1. stibiocolumbite (SbNbO4), Sn substitutional on Sb (SnSb), 12.5% Sn: r2SCAN meta-GGA lattice parameter along the a axis 5.573 Å, unit-cell parameter b 4.946 Å, cell parameter along the c axis 11.87 Å, average nearest-neighbor distance at the 5-coordinate dopant site 2.184 Å, relative change in mean atomic volume -0.043 %
2. Mo2RuN3 (space group Cc): r2SCAN meta-GGA lattice parameter along the a axis 2.882 Å, unit-cell parameter b 15.09 Å, cell parameter along the c axis 5.502 Å
3. PbHgS2 (space group R3m): r2SCAN+rVV10 lattice parameter along the a axis 4.064 Å, cell parameter along the c axis 22.51 Å
4. LiFeAs (space group P4/nmm): DFT (PBEsol) lattice parameter along the a axis 3.733 Å, cell parameter along the c axis 6.060 Å; vs expt.: a = 3.776, c = 6.357 Å (single crystal, 300 K, single-crystal X-ray diffraction)